Computed values

Within r2SCAN0, the N_O defect (site 4 of 4) in Hf2 O6 Pb1 Sr1 (Amm2) (1 in 18) (remark: doubtful) is found to have a calculated largest gap near EF of 3.413 eV. Within HISS, Eu2H3Cl (P-3m1) is found to have a calculated largest gap near EF of 1.839 eV, a calculated gap between the highest occupied and lowest unoccupied levels of 1.839 eV and a largest atomic spin magnetic moment of 6.813 μB. Within HSE06, the neutral H_i defect in Ga2 Mn2 S5 (P-3m1) (36-atom cell) (remark: not the ground state) is found to have a calculated largest gap near EF of 1.075 eV, a calculated gap between the highest occupied and lowest unoccupied levels of 0.000 eV, a M_tot per cell of 39 μB and a largest atomic spin magnetic moment of 4.503 μB. Experimentally, undoped Ga2 Mn2 S5 (P-3m1) has a band gap of 1.58 eV (powder, diffuse reflectance). Within AM05, Y2Sc3InN6 (C2) is found to have a calculated largest gap near EF of 0.627 eV and a calculated gap between the highest occupied and lowest unoccupied levels of 0.627 eV. Within N12-SX, a neutral Se vacancy (site 2 of 4) in Sn2PtS2Se4 (P3m1) (36-atom cell) is found to have a calculated largest gap near EF of 0.555 eV and a calculated gap between the highest occupied and lowest unoccupied levels of 0.555 eV. TlGeI3 (Pnma) was studied in HSE06, where its calculated largest gap near EF equals 2.630 eV and its calculated gap between the highest occupied and lowest unoccupied levels equals 2.630 eV. O3 Si1 Zn1 (Ibam) was studied in rev-vdW-DF2, where its calculated largest gap near EF equals 3.411 eV and its calculated gap between the highest occupied and lowest unoccupied levels equals 3.411 eV. layered LiNbO2 was studied in DD-r2SCANH+SOC, where its calculated largest gap near EF equals 2.555 eV and its calculated gap between the highest occupied and lowest unoccupied levels equals 2.494 eV.